compound, space group, experiment, functional, least direct gap by evGW0 [eV]
triclinic tetralithium pyrophosphate, No. 2, -, evGW0 from r2SCAN, 10.02
Al2(SeO4)3, R-3, -, evGW0 from r2SCAN, 7.73
orthorhombic La4O4Se3, No. 38, "band gap = 1.9 eV (powder, diffuse reflectance)", evGW0 from r2SCAN, 2.96
cubic perovskite lanthanum aluminum oxide, -, "LaAlO3 (perovskite, R-3c): band gap = 5.6 eV", evGW0 from r2SCAN, 5.92